Simulation summary

compound	space group	case	theory	result	measured
Ir₄P₃Sr	P4/mmm, No. 123	-	PET-OMat-S (machine-learned potential)	lowest zone-center optical phonon frequency (negative if imaginary) 34.52 cm-1	-
HgMgS₅Zn₃	Imm2, No. 44	-	HSE06 hybrid DFT	theoretical smallest valence-to-conduction band gap at the same k-point 2.464 eV	-
InScGe2O7	C2	on the lattice of YScGe2O7	r2SCAN meta-GGA	mh* (harmonic average over directions) 1.482 m_0; G_Hill 54.36 GPa; aggregate Young's modulus Y (VRH) 143.2 GPa; Poisson's ratio (Voigt–Reuss–Hill average) 0.317; aggregate compressional wave velocity VP 6.514 km s⁻¹	-
chromium monosilicide	P2₁3, No. 198	+3% isotropic strain within the (111) plane	r2SCAN meta-GGA	volume per atom 12.3 A^3/atom	unstrained CrSi (P213): volume 12.33 Å³/atom (diffraction)